Crystal, Symmetry, System, Functional, Remark, Volume [Å³ per atom], measured
BaCaBeSb2, Cmc21, P = 2 GPa, r2SCANh+SOC, -, 29, -
Bi2O2Se, I4/mmm, +3% biaxial strain in the (110) plane, HSE06 hybrid DFT, -, 19, unstrained Bi2O2Se (I4/mmm): volume 18.49 Å³/atom (diffraction)
Hf2GeN, P63/mmc, -2.4% biaxial strain parallel to (0001), LAK, -, 15, -
CaTiPt2Ga, I-4m2, -, PET-MAD-S 1.6 (machine-learned potential), -, 19, -
Nb2VS3, R32, -, PET-OMAD-S (machine-learned potential), -, 14, -
D03 Mn3Ga, -, -, DFT-LDA, not the ground state; doubtful, 11, -
AgCu, Pm-3m, -, vdW-DF-cx, -, 14, -
CuMg2AlTe4, I-42m, -, r2SCAN meta-GGA, -, 30, -
OsAlO4, P21/c, -, r2SCAN meta-GGA, doubtful, 10, -
Cu7Ga, Fm-3m, -, HSE06 hybrid DFT, -, 12, -
In2ZnGeN4, I-4, -, AM05, -, 13, -
GaAlNP, Pmc21, -, SCAN+rVV10, -, 15, -
B2AlInPAs3, Cm, -, r2SCAN meta-GGA, -, 19, -
CoAgNi4Ga2, I4/mmm, -, HSE06 hybrid DFT, -, 12, -
Ba2RuRhPb2, P-4m2, -, GGA-PBEsol, -, 29, -
MgIn2GeN4, I-42m, -0.5% biaxial strain parallel to (100), PET-OMAD-S (machine-learned potential), -, 14, -
Mn2C, Pnnm, -, r2SCAN meta-GGA, -, 11, -
SnC, R3m, -, PET-MAD-S 1.6 (machine-learned potential), -, 16, -
HfTiZn, P4/nmm, -, HSE06 hybrid DFT, doubtful: it relaxed to a cell whose proportions differ from the given one's by over 8%, 18, -
FeIrCu2, P4mm, -, HSE06 hybrid DFT, not the ground state, 13, -
TiWNbC3, P3m1, -, HISS, -, 10, -
Cs2PbZn2Te4, C2/m, -, r2SCAN meta-GGA, -, 37, -
RbY2InS4, P-6m2, -, GGA-PBEsol, -, 25, -
Cd3Zn2S4Se, R3m, -, HSE06 hybrid DFT, -, 24, -
BSi2As, I-42d, P = 1.5 GPa, GGA-PBEsol, -, 16, -
L12 Ni3Ge, Pm-3m, -, GGA-PBEsol, -, 11, -
Ga6N5P, P31m, -, GGA-PBEsol, -, 13, -
CdTiSeO6, P312, -, GGA-PBEsol, -, 11, -
Mg3VO4, P2/c, -1.2% biaxial strain parallel to (100), GGA-PBEsol, -, 9, -
ZrZn2Sb, I-4m2, -, OFR2, -, 18, -
RbKLi2Se2, P4mm, +3% biaxial strain in the (110) plane, PBEsol+D3(BJ), -, 25, -
Nb3In, Pm-3n, at 6 GPa, MACE-MPA-0 (machine-learned potential), -, 18, Nb3In (Pm-3n) at ambient pressure: volume 18.64 Å³/atom (diffraction)